First-principles data

Within PET-OMat-S (machine-learned potential), CaPt3ZnAl (P2/m) (remark: without LO-TO splitting) is found to have a highest zone-center phonon frequency of 324 cm⁻¹. In4AsSb3 (R3m) was studied in DFT-PBEsol (remark: without LO-TO splitting), where its highest zone-center phonon frequency equals 203 cm⁻¹. Within DFT-r2SCAN, hexagonal Al₃Pd₂Y (P6/mmm, hexagonal) (remark: without LO-TO splitting) is found to have a highest zone-center phonon frequency of 457 cm⁻¹. trigonal Lu₂S₂Te (P3̄m1, trigonal) was studied in DFT-r2SCAN (remark: without LO-TO splitting), where its highest zone-center phonon frequency equals 291 cm⁻¹. Within DFT-r2SCAN, WCl3 (R-3c) (remark: doubtful: a missing or small moment may come from starting with too little spin, or none; without LO-TO splitting) is found to have a highest zone-center phonon frequency of 374 cm⁻¹. ScIn2Al (P4/mmm) was studied in DFT-HSE06 (remark: without LO-TO splitting), where its highest zone-center phonon frequency equals 246 cm⁻¹. Pt2Au3 (R-3m) (-2% biaxial strain in the (0001) plane) was studied in DFT-r2SCAN (remark: without LO-TO splitting), where its highest zone-center phonon frequency equals 153 cm⁻¹. Within DFT-PBEsol, trigonal Mg₂SiO₄ (P3̄m1, trigonal) (ε = +3.6% along [112̄0], all other strain components zero) (remark: without LO-TO splitting) is found to have a highest zone-center phonon frequency of 941 cm⁻¹. In the lab, unstrained Mg2SiO4 (Fd-3m) shows a highest zone-centre phonon of 834 cm⁻¹ (Raman). Within DFT-PBEsol, hexagonal Cu₂SrSi (P6₃/mmc, hexagonal) (remark: without LO-TO splitting) is found to have a highest zone-center phonon frequency of 333 cm⁻¹. Within r2SCAN+D3(BJ), 1T-TaSe₂ (+0.8% [112̄0] uniaxial strain) (remark: without LO-TO splitting) is found to have a highest zone-center phonon frequency of 267 cm⁻¹. Within DFT-HSE06, cubic NiCuSb (F4̄3m, cubic) (remark: without LO-TO splitting) is found to have a highest zone-center phonon frequency of 238 cm⁻¹. tetragonal Zn₃AuPd₂ (P4/mmm, tetragonal) (at 5 GPa) was studied in HISS (remark: without LO-TO splitting), where its highest zone-center phonon frequency equals 214 cm⁻¹. Within DFT-r2SCAN, monoclinic GeHfO₄ (P2₁/c, monoclinic) (remark: without LO-TO splitting) is found to have a highest zone-center phonon frequency of 813 cm⁻¹. rhombohedral Zr₃N₄ (R3̄m, rhombohedral) was studied in DFT-PBEsol (remark: without LO-TO splitting), where its highest zone-center phonon frequency equals 684 cm⁻¹. Within DFT-PBEsol, KAgZrF6 (P312) (at 20 GPa) (remark: without LO-TO splitting) is found to have a highest zone-center phonon frequency of 620 cm⁻¹. Within MACE-MPA-0 (machine-learned potential), monoclinic GaInAs₂ (Cm, monoclinic) ((001)-plane biaxial strain: +1.5%) (remark: without LO-TO splitting) is found to have a highest zone-center phonon frequency of 232 cm⁻¹. Within DFT-r2SCAN, orthorhombic PtPd₂MnO₆ (Cmmm, orthorhombic) ((001)-plane biaxial strain: -0.75%) (remark: without LO-TO splitting) is found to have a highest zone-center phonon frequency of 721 cm⁻¹. orthorhombic BiZnI (Cmcm, orthorhombic) (+1.6% [001] uniaxial strain) was studied in r2SCAN+D3(BJ) (remark: without LO-TO splitting), where its highest zone-center phonon frequency equals 193 cm⁻¹. hexagonal NaBrF₂ (P6₃/mmc, hexagonal) was studied in BLYP (remark: without LO-TO splitting), where its highest zone-center phonon frequency equals 488 cm⁻¹. CdP2 (Pna21) (-1.2% biaxial strain in the (001) plane) was studied in DFT-r2SCAN (remark: without LO-TO splitting), where its highest zone-center phonon frequency equals 468 cm⁻¹. In the lab, unstrained CdP2 (P43212) shows a highest zone-centre phonon of 465.7 cm⁻¹ (single crystal, infrared reflectance). Nb3W (Pm-3n) was studied in DFT-PBEsol (remark: without LO-TO splitting), where its highest zone-center phonon frequency equals 257 cm⁻¹. Within HISS, inverse Heusler Fe2CoSi (F-43m) (+1.5% biaxial strain in the (001) plane) (remark: doubtful: the run may have ended in a false, metastable or unconverged electronic or spin state; without LO-TO splitting) is found to have a highest zone-center phonon frequency of 322 cm⁻¹. tetragonal ZnGeP₂ (P4̄m2, tetragonal) was studied in DFT-r2SCAN (remark: without LO-TO splitting), where its highest zone-center phonon frequency equals 379 cm⁻¹. Experimentally, ZnGeP2 (I-42d) has a highest zone-centre phonon of 399 cm⁻¹ (optical phonon spectroscopy). Within r2SCAN+D3(BJ), trigonal PbCdSeTe (P3m1, trigonal) (at 4.5 GPa) (remark: without LO-TO splitting) is found to have a highest zone-center phonon frequency of 187 cm⁻¹. LaRhTe (F-43m) was studied in DFT-PBEsol (remark: without LO-TO splitting), where its highest zone-center phonon frequency equals 157 cm⁻¹. Within DFT-PBEsol, monoclinic Os₂O₅ (C2/m, monoclinic) (remark: without LO-TO splitting) is found to have a highest zone-center phonon frequency of 867 cm⁻¹. Within DFT-HSE06, tetragonal CuNiMn (I4mm, tetragonal) (remark: without LO-TO splitting) is found to have a highest zone-center phonon frequency of 242 cm⁻¹. Within DFT-r2SCAN, CdSnS2 (P4/mmm) (on the lattice of CdPbS2) (remark: without LO-TO splitting) is found to have a highest zone-center phonon frequency of 164 cm⁻¹. Within DFT-PBEsol, tetragonal W₂MgSi₂ (P4/mbm, tetragonal) (remark: without LO-TO splitting) is found to have a highest zone-center phonon frequency of 512 cm⁻¹. Within DFT-r2SCAN, orthorhombic SnAu₂Ba₂ (Immm, orthorhombic) (+3% biaxial strain parallel to (100), zero out-of-plane strain) (remark: without LO-TO splitting) is found to have a highest zone-center phonon frequency of 90 cm⁻¹. Within PET-OMAD-S (machine-learned potential), trigonal BiSrAsO₆ (P312, trigonal) (remark: without LO-TO splitting) is found to have a highest zone-center phonon frequency of 630 cm⁻¹. tetragonal Ni₂ZrP₂ (I4/mmm, tetragonal) ((100)-plane biaxial strain: +0.5%) was studied in CHGNet 0.3.0 (machine-learned potential) (remark: without LO-TO splitting), where its highest zone-center phonon frequency equals 301 cm⁻¹.